## Cs2AgLaCl6 [Fm-3m]
PBE0@PBE results
computed band gap: 6.03 eV

## In2GeSiO7 [Cm]
mBJ results
electron effective mass: 0.40 electron masses

## aluminum indium gallium nitride AlIn₂GaN₄ [Cm, #8], [010]–[100] shear strain: +1.5%
PBE results
hole mass (harmonic mean over directions): 0.267 m_e
energy relative to the unstrained cell: 0.656 meV/atom
shear stress: 1.041 GPa

## In4GaAs5 [Imm2]
HSE06 results
computed band gap: 0.49 eV
experiment: In0.8Ga0.2As (alloy, zinc blende, F-43m): band gap 0.51 eV (film, 300 K, photoluminescence)

## zirconium niobium molybdenum nitride ZrNb₃Mo₂N₆ [P3m1, #156], +2.4% (0001) biaxial strain, out-of-plane dimension fixed
PBE results
density of states within about 0.4 eV of the Fermi level: 0.425 states/eV per atom
energy relative to the unstrained cell: 24.54 meV/atom
mean in-plane stress, positive in tension: 14.42 GPa

## intermetallic Ir₂AgCuAl₁₂ [P3m1, #156], P = 5 GPa
WC results
density of states within about 0.4 eV of the Fermi level: 0.344 states/eV per atom

## magnesium zinc oxide MgZnO₂ [R3̄m, #166], under biaxial strain of +2.25% in the (0001) plane
LDA (VWN) results
electron effective mass: 0.25 electron masses

## titanium molybdenum nitride TiMoN [I4̄m2, #119]
r²SCAN results
volume: 11.9 Å³ per atom

## Cs₂Pb₂Cl₃I₃ [Pmm2, #25], P = 0.5 GPa
HSE06@PBE results
computed band gap: 2.35 eV

## potassium tungsten oxide K₃W₄O₁₂ [Im3̄m, #229]
r²SCAN results
density of states within about 0.4 eV of the Fermi level: 0.175 states/eV per atom

## AlN [F-43m], +2% uniaxial strain along [001]
r²SCAN results
remark: without LO-TO splitting
highest zone-center phonon: 665 cm⁻¹
experiment: AlN (F-43m): highest zone-centre phonon 646 cm⁻¹ (film, infrared spectroscopic ellipsometry)

## Ba2YTaO6 [Fm-3m], -2% uniaxial strain along [110]
PET-OMat-S (machine-learned potential) results
volume: 15.4 Å³ per atom

## HfSSe [P3m1, #156]
LDA results
volume: 21.9 Å³ per atom

## LaCuOSe [P4/nmm, #129], under biaxial strain of -1% in the (110) plane
PBEsol results
remark: without LO-TO splitting
highest zone-center phonon: 450 cm⁻¹

## face-centered cubic Pd
PBE results
lattice constant a: 3.942 Å
density: 11.54 g/cm³
mean distance to the nearest neighbour: 2.787 Å
experiment: a = 3.89 Å (cubic), density 12 g/cm³ (at STP)

## CdZn₃S₂Te₂ [Cmm2, #35], +2% (010) biaxial strain, out-of-plane dimension fixed
HSE06@PBE results
computed band gap: 1.46 eV

## rutile GeO₂, +0.75% uniaxial strain parallel to [110]
rigid-ion Morse (force field) results
volume: 9.4 Å³ per atom
experiment: unstrained GeO2 (P42/mnm): volume 9.26 Å³/atom (diffraction)

## intermetallic CoSn₂ [I4/mcm, #140], +3% (001) biaxial strain, out-of-plane dimension fixed
PBEsol results
density of states within about 0.2 eV of the Fermi level: 0.534 states/eV per atom
energy relative to the unstrained cell: 26.51 meV/atom
mean in-plane stress, positive in tension: 7.389 GPa

## SiC [P3m1, #156], +3% uniaxial deformation along [0001], cell otherwise fixed
EDIP (force field) results
energy relative to the unstrained cell: 12.88 meV/atom
uniaxial stress, positive in tension: 13.14 GPa

## α-AlF₃, P = 2 GPa
PBE results
volume: 11.0 Å³ per atom
experiment: AlF3 (R-3c) at ambient pressure: volume 10.90 Å³/atom (diffraction)

## platinum cobalt silicide PtCo₂Si₆ [Immm, #71]
RPBE results
density of states within about 0.2 eV of the Fermi level: 0.278 states/eV per atom

## Hf3Mo3C2N4 [P-3m1], at 5 GPa
PBEsol results
density of states within about 0.4 eV of the Fermi level: 0.444 states/eV per atom

## CuAl2-type Zr₂Ni, under biaxial strain of +0.8% in the (001) plane
TPSS results
density of states within about 0.2 eV of the Fermi level: 1.104 states/eV per atom

## tantalum tungsten molybdenum carbide TaW₂Mo₂C₅ [P3m1, #156], P3m1-type order, 7% pairs of dissimilar atoms
revPBE results
remark: doubtful: it includes the strain energy of another functional's geometry
energy relative to the P3m1 order with 20% unlike pairs: -0.432 meV/atom

## Ni₈GeSi₇ [Cm, #8], under biaxial strain of -1.6% in the (001) plane
BLYP results
density of states within about 0.4 eV of the Fermi level: 0.275 states/eV per atom

## strontium magnesium chromium oxide Sr₂MgCr₂O₇ [P4̄2₁m, #113]
PBE+U results
volume: 15.4 Å³ per atom

## MoTiS4 [P-3m1]
LDA results
remark: doubtful: the average over energy may be far from the value at the Fermi level itself, and can even change the other way
density of states within about 0.4 eV of the Fermi level: 0.227 states/eV per atom

## Cd₄SnSiO₈ [I4̄, #82], +0.75% uniaxial strain parallel to [001]
PBE results
computed band gap: 0.86 eV

## SnSi2 [Fm-3m]
PET-OMAD-S (machine-learned potential) results
energy relative to the I-4m2 structure: 576.8 meV/atom

## indium gallium antimonide In₄GaSb₅ [Imm2, #44]
PET-OMAD-S (machine-learned potential) results
formation energy: -0.08 eV per atom

## lithium bismuth zirconium oxide LiBiZr₂O₆ [P4/mmm, #123]
r²SCAN results
volume: 13.8 Å³ per atom

## intermetallic LuPtSn₂ [P4/mmm, #123]
PET-OMat-S (machine-learned potential) results
volume: 21.6 Å³ per atom